Formula & Space group & System & Method & Remark & Result & measured \\
\hline
KICl2 & R-3m & neutral H interstitial, 28-atom cell & AM05 & - & cell spin magnetic moment 1 μB; largest on-site spin moment 0.382 μB & - \\
monoclinic Mo$_4$W$_3$Ta$_4$(100) & #12 & 14.3 Å slab & hybrid DFT (HSE06) & doubtful: it includes the strain energy of another functional's geometry & γ$_{surf}$ 3.5 J m⁻² & - \\
filled β-Mn-type Pt$_2$Mo$_3$N(001) & - & 3.4 Å slab & DFT (r2SCAN) & - & γ$_{surf}$ 2.7 J m⁻² & - \\
BiSeI & Pnma & - & PET-MAD-S 1.6 (machine-learned potential) & - & volume per atom 35 Å³/atom & volume = 32.34 Å³/atom (293 K, diffraction) \\
CdSiSb2 & I-42d & - & hybrid DFT (HSE06) & - & volume per atom 30 Å³/atom & - \\
tetragonal SrTeO$_4$ & #88 & - & DFT (PBEsol) & doubtful: it relaxed to a cell whose proportions differ from the given one's by over 8% & calculated widest DOS gap near the Fermi level E$_F$ 2.246 eV; calculated HOMO-LUMO gap 2.246 eV & - \\
hexagonal InNb$_4$C$_2$P & #187 & substitutional arsenic on the phosphorus site (AsP), sublattice concentration 1/4 & DFT (r2SCAN) & - & unit cell dimension a 3.256 Å; unit-cell edge length c 12.97 Å; ⟨d⟩ from the doped site to its 6 NNs 2.601 Å; ΔV/V (per-atom volumes) 0.611 % & - \\
trigonal ZrHfSe$_3$Te & #164 & neutral selenium vacancy (VSe) (site 1 of 3), 36-site supercell & HSE06+D3(BJ) & - & electronic density of states near the Fermi level (within about 0.4 eV) 0.276 states/eV per atom & - \\
monoclinic InTlF$_3$ & #12 & - & DFT-LDA & doubtful: it includes the strain energy of another functional's geometry & E$_f$ -2.3 eV per atom & - \\
monoclinic CrHf$_5$N$_6$ & #10 & - & HLE17 & - & electronic density of states near the Fermi level (within about 0.4 eV) 0.442 states/eV per atom; spin polarisation in the vicinity of the Fermi level 36.26 %; largest on-site spin moment 3.454 μB & - \\
monoclinic Ru$_2$Cr & #12 & - & r²SCAN+SOC & - & calculated band gap 0.0 eV & - \\
trigonal ZnBeMgTe$_3$ & #156 & - & DFT (PBEsol) & - & compression modulus 47 GPa & - \\
monoclinic SnHfSe$_2$Te$_2$ & #12 & - & DFT (PBEsol) & - & E$_f$ -0.6 eV per atom & - \\
tetragonal Al$_3$CuAg(110) & #107 & 11.9 Å slab & MGGAC & doubtful & electronic density of states near the Fermi level (within about 0.2 eV) 0.420 states/eV per atom & - \\
tetragonal MoWNbTa(110) & #99 & 6.8 Å slab & DFT-LDA & - & electronic density of states near the Fermi level (within about 0.2 eV) 1.087 states/eV per atom & - \\
orthorhombic Au$_2$Ca$_2$Ba & #36 & - & r²SCAN+D4+SOC & - & electronic density of states near the Fermi level (within about 0.4 eV) 0.657 states/eV per atom & - \\